First-principles data

At the rev-vdW-DF2 level, Re5S2Se4Te4 (space group P3m1) shows a heat of formation of 0.06 eV/atom.
At the TASK level, SnGe5Se5Te (space group P3m1) shows a hole conductivity effective mass (directional harmonic mean) of 0.612 m_0.
At the PET-MAD-S 1.6 (machine-learned potential) level, LaZn2 (space group Imma) (-0.75% biaxial strain in the (010) plane) shows a strain-induced change in total energy of 0.591 meV/atom and a mean in-plane stress σ_∥ (positive = tensile) of -0.571 GPa.
According to r²SCAN, monoclinic Ta₂Nb₄As₃Bi₃ (space group Cm) (under biaxial strain of +1.5% in the (100) plane) has a unit-cell parameter a of 12.72 Å, a lattice parameter b of 3.662 Å, a length of lattice vector c of 11.05 Å, a crystallographic density D_x of 10.68 g cm⁻³, an avg. NN distance r_NN of 2.701 Å and a d_min(Nb–first shell) of 2.619 Å.
According to SevenNet-0 (machine-learned potential), trigonal CsMnVF₆ (space group P3̄1m) has a transverse sound velocity v_t of the polycrystalline aggregate of 1.935 km/s and an elastic-constant Debye temperature T_D of 236.3 K.
According to GGA-PBEsol, cubic TiCo₄Pt (space group F4̄3m) (under biaxial strain of -1.5% in the (111) plane) has an average volume per atom of 11.7 Å³/atom.
At the PET-OMat-S+D3(BJ) (machine-learned potential) level, TeAsI (space group P21/m) shows an average volume per atom of 32.0 Å³/atom.
As measured, LiKSO4 (P63) has a volume of 14.12 Å³/atom (diffraction). At the GGA-PBEsol level, LiKSO4 (space group I-4) shows an average volume per atom of 15.7 Å³/atom.
At the r²SCAN level, tetragonal HfNiGeSi (space group P4/nmm) shows a heat of formation of -0.61 eV/atom.
At the rSCAN level, trigonal GaAl₂Bi₃ (space group P3m1) shows an average volume per atom of 32.3 Å³/atom.
At the r²SCAN level, IrCuN4 (space group Cmmm) shows a density of electronic states g(E) within roughly 0.2 eV on either side of the Fermi level of 0.633 states/eV per atom.
At the AM05 level, Mg3LuSc2N3O3 (space group C2/m) shows a hole conductivity effective mass (directional harmonic mean) of 0.256 m_0.
According to BEEF-vdW, triclinic C₈H₆N₂O₂Se₄ (space group P1̄) has a heat of formation of -0.09 eV/atom.
In experiments on unstrained SiC (4H, P63mc), the hole mass is 1 m_e (density-of-states). According to GFN1-xTB (tight binding), 21H-silicon carbide (under biaxial strain of +2% in the (0001) plane) has a hole conductivity effective mass (directional harmonic mean) of 0.880 m_0.
At the LDA level, tetragonal FeRhO₄ (space group I4₁md) (remark: doubtful: it includes the strain energy of another functional's geometry) shows a heat of formation of -1.48 eV/atom.
At the GGA-PBEsol level, orthorhombic Cr₄FeIr₄ (space group Imm2) (remark: doubtful: the average over energy may be far from the value at the Fermi level itself, and can even change the other way) shows a density of electronic states g(E) within roughly 0.2 eV on either side of the Fermi level of 1.191 states/eV per atom.
At the OFR2 level, orthorhombic MnFe₈Ni₃ (space group Pmmm) (under 2.5 GPa) shows a net spin moment of 2.22 μB per atom.
As measured, Bi2Se2Te (R-3m) has a volume of 29.43 Å³/atom (diffraction). According to r2SCAN+D3(BJ), tetradymite-type Bi₂Se₂Te has an average volume per atom of 30.8 Å³/atom.
According to PET-OMat-S (machine-learned potential), monoclinic NaTlIn₂ICl₃ (space group Pm) has a heat of formation of -1.13 eV/atom.
According to r²SCAN, Ta4Nb5 (space group P-3m1) has a heat of formation of 0.00 eV/atom.
According to GGA-PBEsol, monoclinic NiBiF₅ (space group C2/c) (AFM ↑↓↑↓) has a max. atomic spin moment m_s of 1.625 Bohr magnetons and a ΔE with respect to the FM-start solution of -42.05 meV per Ni atom.
According to SCAN+rVV10, triclinic Zn₃CdPb₄As₆Sb₂ (space group P1) (remark: doubtful: it includes the strain energy of another functional's geometry) has a heat of formation of 0.00 eV/atom.
At the r²SCAN level, monoclinic BaBiO3 (space group C2/m) (-1.5% biaxial strain in the (001) plane) shows a strain-induced change in total energy of 4.500 meV/atom and a mean in-plane stress σ_∥ (positive = tensile) of -2.732 GPa.
According to r²SCAN, tetragonal Nb₃Si₂ (space group P4/mbm) (under biaxial strain of +1.6% in the (100) plane) has a length of lattice vector c of 3.559 Å, a crystallographic density D_x of 6.872 g cm⁻³, an avg. NN distance r_NN of 2.548 Å, a d_min(Nb–first shell) of 2.614 Å, a largest Nb–ligand distance in the first coordination shell of 2.717 Å and a (100) out-of-plane strain of -1.066 %.